Computed values

Crystal & Symmetry & Method & Volume [Å³/atom] & experiment \\
\hline
orthorhombic AuCa$_3$Na$_2$Sb$_3$ & Amm2 & LAK & 27.9 & - \\
tetragonal LiO$_2$Y & - & r2SCAN+rVV10 & 12.6 & LiO2Y (P21/c): volume 12.87 Å³/atom (diffraction) \\
trigonal C$_6$PSr$_2$ & P$\bar{3}$m1 & r2SCAN+rVV10 & 15.1 & - \\
tetragonal BNTcTh & P4/nmm & DFT-r2SCAN & 13.9 & - \\
BaRuRhB2 & I-4m2 & DFT-r2SCAN & 17.8 & - \\
tetragonal Br$_6$Pb & I4/mmm & DFT-r2SCAN & 36.3 & - \\
rhombohedral Ag$_2$CdK$_2$ & R$\bar{3}$m & DFT-r2SCAN & 40.1 & - \\
CsHBrCl & Pmmn & r2SCAN+rVV10 & 35.3 & - \\
tetragonal Ag$_2$Ba$_3$ & I4/mmm & DFT-r2SCAN & 39.9 & - \\
monoclinic Hg$_4$S$_6$Si & Cc & DFT-HSE06 & 24.1 & volume 22.96 Å³/atom (diffraction) \\
tetragonal Ba$_2$ClCsI$_4$ & I4/mcm & r2SCAN+rVV10 & 41.7 & - \\
Cs2I3Br & C2/m & r2SCAN+rVV10 & 43.6 & - \\
hexagonal BaGeLi$_2$O$_4$ & P6$_3$cm & DFT-r2SCAN & 13.4 & - \\
hexagonal bismuth(III) phosphate & P3$_1$21 & DFT-r2SCAN & 15.3 & volume 15.08 Å³/atom (diffraction) \\
tetragonal Sn$_3$Sr & I4mm & DFT-r2SCAN & 30.8 & - \\
rhombohedral Na$_5$O$_{12}$P$_3$Si & R32 & DFT-r2SCAN & 11.2 & - \\